Simulation summary

At the r2SCAN level, RhGeTe in P2₁/c, No. 14 shows a D_calc of 8.34 g/cc and a cohesive energy of the solid of 4.38 eV/atom.
At the r2SCAN+U level, Rb₅Ni₂Pd₃F₁₅ in P6₃/mmc, No. 194 (remark: the magnetic order is undecided) shows a net magnetization of 0.1 μ_B/atom.
At the r2SCAN+U level, Li₁₁Mn₅SbO₁₈ in Fdd2, No. 43 shows a D_calc of 4.14 g/cc and an E_compound − E_competing phases of 23 meV atom⁻¹.
According to r2SCAN, ScNiAl in Pnma, No. 62 has a computed E_gap of 0.0 eV.
At the PBEsol, harmonic level, Cs₃Al₂F₉ in R3m, No. 160 shows a minimum PBEsol ω_opt at Γ (< 0 if imaginary) of 51 cm^-1, an ω_max(Γ) (PBEsol, no NAC) of 671 cm^-1, a lowest phonon frequency at cell-doubling q-points (PBEsol, negative if imaginary) of 30 cm^-1, a PBEsol minimum phonon frequency ω_min (negative if imaginary, otherwise set to 0) of 0 cm^-1, a maximum phonon frequency (PBEsol) of 696 cm^-1 and a ⟨ωph⟩ from PBEsol of 260 cm^-1.
At the r2SCAN level, Na₃AlP₂ in Ibam, No. 72 shows a volume per atom of 22 Å^3/atom. When it is measured, the volume is 22.63 Å³/atom (diffraction).
According to HSE06, on r2SCAN's cells, chalcopyrite CuAlSe₂ has a dE_g/dP (HSE06) of 65.5 meV per GPa.
At the r2SCAN level, inverse tetragonal Heusler Mn₂PtSn shows a net magnetization of 0.0 μ_B/atom.